ordered Si0.25Ge0.75 in No. 44 / PBE / mean atomic volume: 23.0 Å³ per atom
Fe2PtPd in Pmmm / PET-OMat-S (machine-learned potential) / mean atomic volume: 13.1 Å³ per atom
ordered In0.75Al0.25P0.75As0.25 in No. 8 / LDA / mean atomic volume: 24.5 Å³ per atom
MgSc2Ga2 in P4/mbm / PBEsol / mean atomic volume: 19.4 Å³ per atom; vs measured: volume 20.07 Å³/atom (293 K, diffraction)
ordered Sc0.6Al0.4N in No. 139 / r2SCAN / mean atomic volume: 10.3 Å³ per atom
Na6AuCuO4 in No. 65 / MACE-MPA-0 (machine-learned potential) / mean atomic volume: 17.9 Å³ per atom
ordered Al0.25In0.75P in No. 215 / CHGNet 0.3.0 (machine-learned potential) / mean atomic volume: 24.5 Å³ per atom
SiC7 in No. 215 / MEAM (force field) / mean atomic volume: 5.9 Å³ per atom
SnGeO2 in P4mm / r2SCAN+rVV10 / mean atomic volume: 15.3 Å³ per atom
Cs2LiGaH4F2 in No. 12 / PBEsol / mean atomic volume: 15.8 Å³ per atom
In3PAsSb in No. 8 / PET-MAD-S 1.6 (machine-learned potential) / mean atomic volume: 29.4 Å³ per atom
niobium(V) oxide in No. 10 / SevenNet-l3i5 (machine-learned potential) / mean atomic volume: 14.4 Å³ per atom; vs measured: Nb2O5 (C2/c): volume 11.91 Å³/atom (diffraction)